{"formula": "Zr2NiSi3", "sg": "Fmmm", "xc": "MACE-MPA-0 (machine-learned potential)", "enthalpy of formation [eV per atom]": -0.8}
{"formula": "SnTe3", "sg": "Pmmn, no. 59", "xc": "r2SCAN+rVV10", "N(E) within ~0.2 eV of EF [states/eV per atom]": 0.559}
{"formula": "Ga5InP2Sb4", "sg": "P3m1, no. 156", "case": "(0001) in-plane biaxial strain of +1.5%, no out-of-plane cell relaxation", "xc": "PET-MAD-S 1.6+D3(BJ) (machine-learned potential)", "elastic strain energy [meV per atom]": 4.784, "mean in-plane stress σ∥ (positive = tensile) [GPa]": 1.868}
{"formula": "NiGaSi2O6", "sg": "R3", "xc": "DFT (r2SCAN)", "N(E) within ~0.2 eV of EF [states/eV per atom]": 0.523, "spin polarization near EF [%]": -94.19, "largest local magnetic moment (spin contribution) [Bohr magnetons]": 1.085}
{"formula": "Na3CrO8", "sg": "I-42m", "xc": "DFT-PBEsol", "density ρ [g/cm3]": 3.013, "average distance from each atom to its closest neighbor [Å]": 1.710, "length of lattice vector a [Å]": 6.067, "lattice parameter c [Å]": 7.455, "average distance from the Na site to the atoms in its nearest-neighbour shell [Å]": 2.647}
{"formula": "PbFeBa2O6", "sg": "Fm-3m, no. 225", "case": "under 3 GPa pressure", "xc": "TM", "remark": "not the ground state", "N(E) within ~0.2 eV of EF [states/eV per atom]": 0.109, "spin polarization near EF [%]": -17.91, "largest local magnetic moment (spin contribution) [Bohr magnetons]": 2.784}
{"formula": "C7H5I2NO2", "sg": "P-1", "xc": "rVV10", "remark": "without LO-TO splitting", "top zone-centre optical mode [cm^-1]": 3402}
{"formula": "CuCr2IO6", "sg": "R3", "xc": "HISS", "largest local magnetic moment (spin contribution) [Bohr magnetons]": 2.604}
{"formula": "C4H8N10O8", "sg": "P-1, no. 2", "case": "+0.8% biaxial strain parallel to (010)", "xc": "HSE06+D3(BJ)", "calculated Eg^dir [eV]": 3.802}
{"formula": "Mg2AgO6Br", "sg": "R3", "xc": "DFT-PBEsol", "remark": "doubtful: two programs disagree under PBEsol", "enthalpy of formation [eV per atom]": -0.9}
{"formula": "C5H5BrNO4Re", "sg": "P-1", "case": "at 3 GPa", "xc": "PET-OMat-S+D3(BJ) (machine-learned potential)", "average volume per atom [Å3/atom]": 11, "observed": "C5H5BrNO4Re (P-1) at ambient pressure: volume = 12.58 Å³/atom (293 K, diffraction)"}
{"formula": "Tl2CdPbS4", "sg": "I-42m", "xc": "DFT-PBEsol", "enthalpy of formation [eV per atom]": -0.3}
{"formula": "FeCaSb2", "sg": "P4/nmm, no. 129", "case": "under 1 GPa pressure", "xc": "DFT-PBEsol", "average volume per atom [Å3/atom]": 22}
{"formula": "C5FeO5", "sg": "C2/c", "xc": "r2SCAN+D3(BJ)", "calculated Eg^dir [eV]": 3.909}
{"formula": "Ta2W2Ru", "sg": "I4/mmm", "xc": "DFT-PBEsol", "bulk modulus B0 [GPa]": 282}
{"formula": "Ag2PdF5", "sg": "C2/m, no. 12", "xc": "SevenNet-l3i5 (machine-learned potential)", "remark": "without LO-TO splitting", "top zone-centre optical mode [cm^-1]": 419}
{"formula": "HgSrBaSi", "sg": "F-43m, no. 216", "xc": "BEEF-vdW", "remark": "without LO-TO splitting", "top zone-centre optical mode [cm^-1]": 138}
{"formula": "Si3Se4", "sg": "C2/m, no. 12", "xc": "hybrid DFT (HSE06)", "calculated energy band gap [eV]": 0.0}
{"formula": "Ge3Si3C4", "sg": "R3m, no. 160", "xc": "DFT-PBEsol", "enthalpy of formation [eV per atom]": 0.6}
{"formula": "r-BN", "sg": "R3m, no. 160", "case": "under 3 GPa pressure", "xc": "DFT (r2SCAN)", "remark": "doubtful", "harmonic average of the effective mass of holes over crystal directions [m_0]": 0.912}
{"formula": "Rh5MgP", "sg": "P4/mmm, no. 123", "xc": "MS-B86bl", "N(E) within ~0.2 eV of EF [states/eV per atom]": 0.686}
{"formula": "Pb5Mg2S5Se2", "sg": "Cm, no. 8", "case": "-2% uniaxial deformation along [010]", "xc": "DFT (r2SCAN)", "harmonic average of the effective mass of holes over crystal directions [m_0]": 0.289, "elastic strain energy [meV per atom]": 2.182, "uniaxial stress (tension positive) [GPa]": -1.377}
{"formula": "ZnMn3SeTe3", "sg": "P3m1, no. 156", "xc": "DFT-PBEsol", "average volume per atom [Å3/atom]": 28}
{"formula": "SnTe", "sg": "I4/mmm", "xc": "SCAN+rVV10", "calculated energy band gap [eV]": 0.0, "observed": "SnTe (phase not stated): band gap = 0.3 eV (4.2 K, direct, band order inverted at L)"}